DFT results

Ba2SrTi3O9 in Cmmm, -2.4% uniaxial strain along [010] by PBE -> CBM effective mass 0.59 m0
NbS2Cl2, two-dimensional (2D) nanosheet by PBEsol -> electron affinity χ 3.96 eV
rhombohedral PbSnI6 in R3 by MACE-MPA-0+D3(BJ) (machine-learned potential) -> mean atomic volume 41.5 Å^3/atom
W2S3Se, sheet, -0.5% uniaxial strain in its plane, at right angles to a shortest lattice vector by HSE06 -> computed band gap Eg 2.48 eV
RuTaNbO6 in C2/m by HSE03 -> computed band gap Eg 0.00 eV
cubic CaNi4Sb12 in Im-3 by PBE -> maximum local spin moment 0.000 Bohr magnetons
monoclinic ordered Sn0.5Si0.5O2 in C2/m by PBEsol -> CBM effective mass 0.29 m0
tetragonal potassium tetrafluorogallate in I-4m2 by HSE06@PBE -> computed band gap Eg 7.51 eV
tetragonal copper(II) chloride in P4/mmm by PBE+D3(BJ) -> crystal density 2.980 g/cc, average nearest-neighbor distance ⟨dNN⟩ 2.247 Å, lattice constant a 4.494 Å, unit-cell edge length c 3.711 Å, average nearest-neighbor distance at the 2-coordinate Cl site 2.247 Å [observed: CuCl2 (C2/m): density = 3.386 g/cm³ (anhydrous)]
monoclinic MnFe2Pt3 in P2/m by PET-OMat-S (machine-learned potential) -> E_f -0.27 eV atom⁻¹
rhombohedral scandium oxide in R-3 by rigid-ion Morse (force field) -> mean atomic volume 12.4 Å^3/atom [observed: Sc2O3 (Ia-3): volume = 11.89 Å³/atom (296 K, diffraction)]
SnZrF6, sheet, +0.5% biaxial strain in its plane by PBE -> average nearest-neighbor distance ⟨dNN⟩ 2.082 Å, thickness d from the bottommost to the topmost atom 4.408 Å, minimum first-shell coordination distance d_min of Zr 2.052 Å, longest Zr bond length in the first coordination shell 2.252 Å
anatase titanium dioxide in I4_1/amd, uniaxial [110] strain of +2%, laterally clamped by PBE -> lowest optical phonon frequency at Γ (imaginary shown as negative) 75.52 cm-1
tetragonal KLaFeTaO6 in P4mm by MACE-MPA-0 (machine-learned potential) (remark: not the ground state) -> G_VRH 42.76 GPa, Young's modulus E in the Hill approximation 117.2 GPa, stiffness matrix element C11 283.2 GPa, stiffness matrix element C12 83.59 GPa, stiffness matrix element C13 97.01 GPa, stiffness matrix element C33 236.8 GPa
tetragonal GeSb2Se4 in I-4m2, under 4 GPa by revPBE (remark: doubtful: so small a gap may close between the k-points) -> computed band gap Eg 0.07 eV
Ga3AlP4 in P3m1, -2% uniaxial strain along [0001] by rSCAN -> directionally averaged hole effective mass (harmonic mean) 0.290 m0, strain-induced change in total energy 4.870 meV atom⁻¹, uniaxial tensile stress (negative in compression) -3.752 GPa